DFT results

We ran revTPSS on a neutral aluminum vacancy in RbKAl<sub>2</sub>F<sub>8</sub> [Cmmm, no. 65] (24-atom host supercell, chemical potentials taken from the elemental phases) (remark: doubtful: it includes the strain energy of another functional's geometry) and found that its ΔE<sub>f</sub> is 16.45 eV. In experiments on InSb (F-43m), the volume is 33.98 Å³/atom (diffraction). We ran PBE on zinc-blende InSb [F-43m, no. 216] and found that its average volume per atom is 36.5 Å^3/atom. When zinc-blende HfC [F-43m, no. 216] is calculated with PBEsol, the average volume per atom is 15.6 Å^3/atom. We ran PBEsol on the (001) face of Ru<sub>2</sub>Rh [Cmcm, no. 63] (6.4 Å slab) and found that its N(E) within ~0.2 eV of E<sub>F</sub> is 1.394 states/eV per atom. We ran r2SCAN on ThBiSe [P4/nmm, no. 129] and found that its average volume per atom is 28.4 Å^3/atom. We ran PBEsol on a substitutional tin impurity at the aluminum site (site 1 of 2) in InAl<sub>2</sub>As<sub>3</sub> [P3m1, no. 156] (in-plane biaxial strain of -1%, (0001) orientation (pseudocubic {111}), 1-in-8 substitution) and found that its cell length a is 4.069 Å, its unit cell dimension c is 10.25 Å, its mean dopant-site bond length (CN = 4) is 2.642 Å and its change in cell volume per atom is 1.326 %. We ran LDA on the (001) surface of HfWO4 [P21/c] (10.2 Å film) (remark: doubtful: the gap is so narrow that the bands may be crossed or inverted) and found that its theoretical band gap is 0.05 eV. When the (110) face of AuInSn [I4mm, no. 107] (7.0 Å slab) is calculated with PET-MAD-S 1.6 (machine-learned potential), the specific surface energy is 0.43 J m-2. We ran LDA on the neutral oxygen interstitial in Sc<sub>5</sub>InAlN<sub>7</sub> [Cm, no. 8] (28 atoms per supercell) and found that its theoretical largest energy gap near the Fermi level is 0.862 eV and its theoretical occupied-unoccupied gap is 0.862 eV. We ran PBEsol on La<sub>2</sub>LuScO<sub>6</sub> [P3m1, no. 156] and found that its average volume per atom is 13.8 Å^3/atom. When the (11-20) face of K<sub>2</sub>ClI [R-3m, no. 166] (4.5 Å slab) is calculated with LDA, the theoretical band gap is 3.90 eV. When the (110) face of K<sub>2</sub>HgO<sub>2</sub> [I4/mmm, no. 139] (8.3 Å slab) is calculated with LDA, the theoretical smallest direct gap is 2.200 eV.